When Ti$_2$Cu$_3$ [I4/mmm, No. 139] (+2.25% shear, axes [001] and [100]) is calculated with vdW-DF-C09, the magnetization M is 0.08 μ_B/atom.
When Ti$_4$CoCu [P4/mmm, No. 123] (+1% isotropic strain within the (110) plane) is calculated with LDA (VWN), the magnetization M is 0.00 μ_B/atom.
When Ti$_4$TaCrC$_4$ [P3m1, No. 156] is calculated with GAM, the magnetization M is 0.19 μ_B/atom.
When Mn3Pd7 [C2/m] (spins alternating (010) planes) is calculated with BEEF-vdW, the magnetization M is 0.00 μ_B/atom.
When FePtNi$_3$ [Imm2, No. 44] (in the unit cell of FeCoNi$_3$) is calculated with DFT-r2SCAN, the magnetization M is 1.06 μ_B/atom.
When Cu2TiO4 [Fd-3m] (on the lattice of Fe2TiO4) is calculated with DFT-PBEsol, the magnetization M is 0.29 μ_B/atom.
We ran PBEsol+SOC on VPt$_7$ [Fm$\bar{3}$m, No. 225] (under 8 GPa pressure) (remark: doubtful) and found that its magnetization M is 0.13 μ_B/atom.
When VF$_3$ [C2/m, No. 12] is calculated with r2SCAN+D3(BJ)+SOC, the magnetization M is 0.50 μ_B/atom.
When Ru$_4$Co$_2$MnNi [Amm2, No. 38] is calculated with r2SCAN+rVV10, the magnetization M is 0.69 μ_B/atom.
When YCr2Si2 [I4/mmm] (-1% biaxial strain in the (001) plane) is calculated with TM, the magnetization M is 0.00 μ_B/atom.
When PdRuF$_6$ [R$\bar{3}$, No. 148] is calculated with DFT-r2SCAN (remark: doubtful: the run may have ended in a false, metastable or unconverged electronic or spin state), the magnetization M is 0.17 μ_B/atom.
When Mn$_2$Rh$_3$Ge [P$\bar{3}$m1, No. 164] (under 6 GPa pressure) is calculated with DFT-HSE06, the magnetization M is 1.57 μ_B/atom.
We ran DFT-PBEsol on Fe$_3$Co$_3$Mn$_2$ [Fmmm, No. 69] (remark: doubtful) and found that its magnetization M is 0.14 μ_B/atom.
We ran AM05 on LaFe$_4$Al$_8$ [I4/mmm, No. 139] (-2.25% isotropic strain within the (001) plane) and found that its magnetization M is 0.42 μ_B/atom.
When Zr$_2$Ti$_3$Cr [R$\bar{3}$m, No. 166] is calculated with DFT-r2SCAN, the magnetization M is 0.22 μ_B/atom.
We ran DFT-r2SCAN on CrFe$_2$Si$_3$ [Cmmm, No. 65] and found that its magnetization M is 0.88 μ_B/atom.
When MnPd$_8$ [I4/mmm, No. 139] (FM ordering) is calculated with DFT-r2SCAN, the magnetization M is 0.77 μ_B/atom.
We ran r2SCAN+rVV10 on La2NiVO6 [R-3] (at 4.5 GPa) and found that its magnetization M is 0.10 μ_B/atom.
We ran N12 on CoPt$_6$Sn [P4/mmm, No. 123] and found that its magnetization M is 0.41 μ_B/atom.
When V$_2$GaO$_6$ [C2/m, No. 12] is calculated with optPBE-vdW, the magnetization M is 0.11 μ_B/atom.
When PtMn [P4/mmm] (+3% biaxial strain in the (100) plane, other dimensions held) is calculated with MS-PBEl, the magnetization M is 0.00 μ_B/atom.
In the lab, CoFe (Pm-3m) shows a net moment of 2.42 μB/atom (at room temperature, by vibrating sample magnetometry, on an annealed powder). When B2 CoFe [Pm-3m] (+4.5% biaxial strain in the (110) plane, other dimensions held) is calculated with DFT (LDA), the magnetization M is 2.24 μ_B/atom.
When Sc4IrCo [P4/mmm] is calculated with optPBE-vdW, the magnetization M is 0.12 μ_B/atom.
We ran DFT-r2SCAN on UHg$_2$ [P6/mmm, No. 191] (under biaxial strain of +3.6% in the (0001) plane, other dimensions fixed) and found that its magnetization M is 0.98 μ_B/atom.
We ran optB88-vdW on Ti$_2$Cu$_3$Al [Cmmm, No. 65] and found that its magnetization M is 0.23 μ_B/atom.
When hexagonal Mn$_3$Sn is calculated with DFT-PBEsol, the magnetization M is 1.25 μ_B/atom.
We ran HSE03 on Fe$_3$Pt$_4$Cu [P4/mmm, No. 123] and found that its magnetization M is 1.41 μ_B/atom.
When Fe$_2$CoAlC [P4/mmm, No. 123] (under 6 GPa pressure) is calculated with DFT-HSE06, the magnetization M is 1.16 μ_B/atom.
We ran LDA+U on FeN [I4/mmm, No. 139] and found that its magnetization M is 0.00 μ_B/atom.
When CuF2 [P42/mnm] is calculated with DFT-r2SCAN (remark: not the ground state), the magnetization M is 0.00 μ_B/atom.
We ran DFT-PBEsol on Li$_2$GaMnSe$_4$ [P2/m, No. 10] (ferromagnetic (100) sheets with alternating magnetization) and found that its magnetization M is 0.00 μ_B/atom.
We ran DFT-r2SCAN on Sc$_2$CrNi$_9$ [P4/mmm, No. 123] (uniaxial ε_[001] = +1.5%, ε$_⊥$ = 0) and found that its magnetization M is 0.08 μ_B/atom.